First-principles data

* ZrVF6 (I4/mmm), neutral F interstitial, 32-atom cell: RPBE calculated maximum bandgap in the neighbourhood of the Fermi energy 1.441 eV, calculated energy separation between the highest filled and lowest empty states 0.000 eV
* tetragonal CuO₂Sn (P4mm), freestanding sheet, 1-layer: r²SCAN+D3(BJ)-ATM Fermi-level density of states 0.206 states/eV per atom
* 1T-HfSe₂ (P3̄m1): LDA calculated band gap 0.17 eV [measured: band gap = 1.1 eV]
* Li3AgPCl (R3m), (11-20) surface, 7.1 Å film: HSE06@PBE electron affinity (EA) 2.38 eV
* monoclinic TiW₄ (C2/m): PW91 density of states within about 0.2 eV of the Fermi energy 0.645 states/eV per atom
* tetragonal ordered Sn₀.₂₅Si₀.₂₅Ge₀.₅ (110) (I4̄2d), H-passivated thin film, t = 8.4 Å: HSE06@PBE VBM depth below vacuum 4.83 eV
* orthorhombic ordered Sn₀.₅Si₀.₅O₂ (C222₁), gallium incorporated on the tin sublattice (Ga_Sn), substitution level 1/4: PBEsol total spin magnetic moment of the cell 1 Bohr magnetons, largest on-site spin moment 0.118 Bohr magnetons
* monoclinic ordered RuGe₀.₅Si₀.₅ (100) (P2₁), d_slab = 9.6 Å: r2SCAN workfunction 4.63 eV
* orthorhombic C (Fmmm), freestanding sheet, N = 5 layers: LDA workfunction 4.52 eV [measured: C (graphene, P63/mmc): work function = 4.39 eV (monolayer, threshold X-PEEM)]
* O₂W, phosphorus incorporated on the oxygen sublattice (P_O) in a sheet, with 4.17% phosphorus: HSE06 (remark: doubtful) workfunction 7.32 eV
* SrCu2Sb2 (P4/nmm), neutral Cu-on-Sb antisite (5-fold site), 30-atom cell, from the pure elements: PBE ΔEf 1.59 eV
* In₂NP, (100) surface slab, film thickness ~8 Å, plane indexed on the ordered lattice, Sb replacing the outermost P atoms: r²SCAN+D4 electron affinity (EA) 3.99 eV
* C49 Si₂Ti (Cmcm), neutral vacant silicon site (Va_Si) (8-fold site), 30-atom supercell: PBEsol density of states within about 0.4 eV of the Fermi energy 0.332 states/eV per atom
* CdCl2-type CoCl2 (R-3m), sheet, 2 layers: r²SCAN+rVV10 electron affinity (EA) 5.35 eV
* orthorhombic ordered Ge₀.₇Sn₀.₃ (Imm2): PW91 (remark: doubtful: it includes the strain energy of another functional's geometry) formation energy from the elements 0.05 eV per atom
* ScAlO3 (R3c), (11-20) surface, 5.0 Å film: PBE (remark: doubtful: it includes the strain energy of another functional's geometry) surface energy 1.35 J m-2
* trigonal Hg₂Se₅TeZn₄ (P3m1), thallium incorporated on the mercury sublattice (Tl_Hg) (next to 4 Se), with 16.7% thallium: WC total spin magnetic moment of the cell 0.924 Bohr magnetons, largest on-site spin moment 0.195 Bohr magnetons
* orthorhombic Ge₃O₁₆SiSn₄ (Immm): r²SCAN+rVV10 volume 10.4 A^3/atom
* In2TeSe, sheet: revPBE (remark: doubtful) VBM depth below vacuum 5.43 eV
* rhombohedral InP₂Tl (112̄0) (R3m), d_slab = 8.5 Å: PBE average nearest-neighbor distance ⟨dNN⟩ 2.575 Å, slab thickness between the outermost nuclei 7.024 Å, closest atom–atom distance 2.546 Å
* 4H-Ag (P63/mmc), (0001) surface, 11.8 Å film: LDA density of states within about 0.2 eV of the Fermi energy 0.284 states/eV per atom
* tetragonal O₄SiZr (100) (I4̄m2), d_slab = 9.3 Å: RPBE VBM depth below vacuum 5.21 eV
* Cd3ZnTeSe3 (R3m): PBE volume 29.7 A^3/atom
* 2H-AgCoO₂ (P6₃/mmc), neutral vacant cobalt site (Va_Co), 32-atom cell, μi = μi(pure element): vdW-DF-cx (remark: doubtful: it includes the strain energy of another functional's geometry) ΔEf 3.98 eV